{"compound": "Zn2SSe", "space_group": "P3m1", "method": "LDA", "theoretical direct band gap [eV]": 1.677}
{"compound": "Ge2SSe", "space_group": "Pmn21", "system": "at 1.5 GPa", "method": "HSE06", "theoretical direct band gap [eV]": 1.647, "experiment": "Ge2SSe (alloy, Pnma) at ambient pressure: smallest direct gap = 1.38 eV (polarised absorption and photoreflectance)"}
{"compound": "Pb2HfTiO6 (lead hafnium titanium oxide)", "space_group": "Pmm2, #25", "method": "B3LYP", "theoretical direct band gap [eV]": 4.000}
{"compound": "K2RbBiCl6 (potassium rubidium bismuth chloride)", "space_group": "Fm-3m, #225", "system": "P = 4.5 GPa", "method": "HSE06", "theoretical direct band gap [eV]": 4.844}